## rhombohedral HgIn4Sb4S (#160), +2% uniaxial strain along [1-100], other dimensions held
r²SCAN results
remark: without LO-TO splitting
highest zone-center phonon frequency: 298 cm⁻¹

## tetragonal Ba2Ag (#140)
r2SCAN+SOC results
formation energy: -0.14 eV per atom

## monoclinic BaAgBiSeS2 (#6)
SCAN+rVV10 results
remark: doubtful
hole mass (harmonic mean over directions): 1.805 m_e

## cubic CdS (#216), +1% uniaxial strain along [001], other dimensions held
r2SCAN50 results
calculated smallest direct gap: 4.550 eV
experiment: unstrained CdS (sphalerite, F-43m): band gap 2.4 eV

## monoclinic NiP2, +3% biaxial strain in the (010) plane
r²SCAN results
energy relative to the unstrained cell: 20.66 meV/atom
mean in-plane stress, positive in tension: 7.309 GPa

## tetragonal Sc4Co (#87), -0.5% biaxial strain in the (100) plane
PBEsol results
remark: without LO-TO splitting
highest zone-center phonon frequency: 239 cm⁻¹

## rhombohedral BaSnO3 (#148)
r²SCAN results
lattice constant a: 5.690 Å
lattice constant c: 17.31 Å
density: 6.241 g/cm³
mean distance to the nearest neighbour: 2.175 Å
mean distance from Sn to its 6 nearest neighbours: 2.098 Å
experiment: BaSnO3 (Pm-3m): density 7.238 g/cm³

## tetragonal ordered Mg0.5Hg0.5S (#115), at 2 GPa
PBEsol results
change in volume: -3.143 %

## orthorhombic Mg3Y6AlIn2 (#71)
AM05 results
density of states within about 0.4 eV of the Fermi level: 0.673 states/eV per atom

## orthorhombic Zn3Te2O (#36)
r2SCAN+rVV10 results
calculated band gap: 1.04 eV

## rhombohedral RuPt2Al4 (#166), -1% uniaxial strain along [0001]
r²SCAN results
lowest optical phonon at the zone centre (negative if imaginary): 95.67 cm⁻¹

## orthorhombic FrPtH2 (#63)
PBEsol results
transverse speed of sound in a polycrystal: 0.965 km/s
elastic Debye temperature: 114.2 K

## orthorhombic CuZnVO4 (#63)
r2SCAN+D3(BJ) results
remark: doubtful
hole mass (harmonic mean over directions): 3.488 m_e

## orthorhombic AlBN2 (#31), at 16 GPa
PET-OMat-S (machine-learned potential) results
mean lattice thermal conductivity at 300 K: 100.2 W/(m K)
mean lattice thermal conductivity at 300 K with a single isotope of each element: 102.7 W/(m K)

## orthorhombic MoPt3 (#47)
SG4 results
density of states within about 0.2 eV of the Fermi level: 0.713 states/eV per atom
mean Fermi velocity: 5.348 10⁵ m/s

## Co2PtPdSi2 (P4mm), +2.25% uniaxial strain along [110], other dimensions held
vdW-DF-cx results
density of states within about 0.2 eV of the Fermi level: 0.803 states/eV per atom
energy relative to the unstrained cell: 6.249 meV/atom
uniaxial stress, positive in tension: 6.934 GPa

## rhombohedral Sn7S2SeTe4 (#160)
r²SCAN results
formation energy: -0.31 eV per atom

## tetragonal SrCaLa2Rh (#123)
PBEsol results
lowest optical phonon at the zone centre (negative if imaginary): 47.94 cm⁻¹

## Bi2Te3-type In2Te3, +1.2% uniaxial strain along [0001]
rVV10 results
volume: 32.4 Å³ per atom
experiment: unstrained In2Te3 (F-43m): volume 35.18 Å³/atom (diffraction)

## trigonal HfZr2S6 (#162)
PET-OMAD-S+D3(BJ) (machine-learned potential) results
mean lattice thermal conductivity at 300 K: 7.300 W/(m K)
lattice thermal conductivity across the c axis at 300 K: 9.402 W/(m K)
lattice thermal conductivity along the c axis at 300 K: 3.098 W/(m K)
mean lattice thermal conductivity at 300 K with a single isotope of each element: 7.390 W/(m K)

## In3Al2As5 (R3m), at 1 GPa
SCAN+rVV10 results
calculated smallest direct gap: 0.685 eV

## trigonal PbCd2SSe2 (#156)
MACE-MPA-0 (machine-learned potential) results
shear modulus (Hill average): 20.32 GPa
Young's modulus (Hill average): 54.03 GPa
elastic constant C11: 77.30 GPa
elastic constant C12: 41.56 GPa
elastic constant C13: 38.74 GPa
elastic constant C33: 82.75 GPa

## cubic EuAg5 (#216)
PBEsol+SOC results
net magnetic moment: 1.18 μB per atom

## orthorhombic BaPdZn2Ge (#44), at 2 GPa
r²SCAN results
remark: without LO-TO splitting
highest zone-center phonon frequency: 208 cm⁻¹

## CaSrSeTe (R3m)
PBEsol results
formation energy: -1.85 eV per atom

## antiperovskite Sr3SnO
HSE06 results
formation energy: -1.57 eV per atom

## tetragonal Sb2Se (#129)
r2SCAN+D3(BJ) results
remark: without LO-TO splitting
highest zone-center phonon frequency: 161 cm⁻¹

## Mg2Hf5Zr3Zn2 (Imm2)
HSEsol results
calculated band gap: 0.00 eV

## W4C2SiGe (P-6m2)
HSE06 results
elastic constant C33: 387.7 GPa
elastic constant C44: 103.1 GPa
Poisson's ratio (Hill average): 0.348
longitudinal speed of sound in a polycrystal: 5.313 km/s
transverse speed of sound in a polycrystal: 2.566 km/s
elastic Debye temperature: 365.4 K

## orthorhombic Sn4Se2STe (#65), on the lattice of Pb4Se2STe
r²SCAN results
remark: without LO-TO splitting
highest zone-center phonon frequency: 140 cm⁻¹

## hexagonal LaAg2Al3 (#191)
r²SCAN results
volume: 19.8 Å³ per atom

## cubic CaZrZnGa (#216)
r²SCAN results
density: 5.362 g/cm³
mean distance to the nearest neighbour: 2.992 Å
lattice constant a: 6.911 Å
mean distance from the Zr site to its 8 nearest neighbours: 2.992 Å